β-Si3N4 in P63/m (+0.5% uniaxial strain along [0001]) was studied in CHGNet 0.3.0+D3(BJ) (machine-learned potential), where its volume equals 10.4 Å³ per atom. Measurements on unstrained Si3N4 (P63/m) find a volume of 10.39 Å³/atom (150 K, diffraction).
lutetium orthotantalate in P2/c, monoclinic (-1.5% uniaxial strain parallel to [100]) was studied in PBE (remark: doubtful: this method may have relaxed the cell to another structure than the given one), where its longest distance from O to its first shell of neighbours equals 2.179 Å.
NbSF2 in P4/mmm was studied in SCAN, where its volume equals 19.8 Å³ per atom.
Within GW (G0W0@PBE), Si2GeO6 in C2, monoclinic (+1% uniaxial strain parallel to [010]) is found to have a calculated band gap of 7.73 eV.
Ba2SrTi3O9 in Amm2, orthorhombic was studied in SevenNet-0 (machine-learned potential) (remark: without LO-TO splitting), where its highest zone-center phonon frequency equals 761 cm⁻¹.
dhcp Al in P63/mmc was studied in r2SCAN+D3(BJ), where its density of states within about 0.2 eV of the Fermi level equals 0.358 states/eV per atom, its shear modulus (Hill average) equals 42.86 GPa, its Young's modulus (Hill average) equals 111.9 GPa, its energy relative to the fcc structure equals 20.28 meV/atom, its Poisson's ratio (Hill average) equals 0.305 and its longitudinal speed of sound in a polycrystal equals 7.307 km/s. Experiment gives Al (Fm-3m) a shear modulus of 26.1 GPa (293 K), a Young's modulus of 69 GPa (wire) and a Poisson's ratio of 0.35 (293 K). Experiment gives Al (phase not stated) a longitudinal speed of sound of 6.42 km/s (bulk (plate) velocity).
diiron silicide in P63/mmc, hexagonal (under an applied pressure of 1.5 GPa) was studied in optB88-vdW, where its density of states within about 0.2 eV of the Fermi level equals 1.034 states/eV per atom, its spin polarisation near the Fermi level equals -39.02 % and its largest spin moment on one atom equals 2.018 μB.
Within PET-OMat-S+D3(BJ) (machine-learned potential), a nanosheet of WSSe (under an in-plane biaxial strain of +2%) (remark: without LO-TO splitting) is found to have a highest zone-center phonon frequency of 411 cm⁻¹.
Within PBE, MnFeCo2 in Cmm2, orthorhombic is found to have a density of states within about 0.2 eV of the Fermi level of 1.313 states/eV per atom, a spin polarisation near the Fermi level of -14.12 % and a largest spin moment on one atom of 2.565 μB.
Within GFN1-xTB (tight binding), hexagonal diamond elemental tin is found to have a volume of 34.5 Å³ per atom. When Sn (I41/amd) is measured, the volume is 27.06 Å³/atom (298 K, diffraction).
Fe3CoMnNi in P4mm (+2.4% shear strain between [001] and [110]) was studied in optB88-vdW (remark: doubtful), where its density of states within about 0.2 eV of the Fermi level equals 1.229 states/eV per atom, its spin polarisation near the Fermi level equals 14.54 % and its largest spin moment on one atom equals 2.118 μB.
Within rev-vdW-DF2, VReS4 in P-6m2, hexagonal is found to have a density of 5.990 g/cm³, a mean distance to the nearest neighbour of 2.373 Å, a lattice constant a of 3.173 Å, a lattice constant c of 11.62 Å and a mean distance from the V site to its 6 nearest neighbours of 2.347 Å.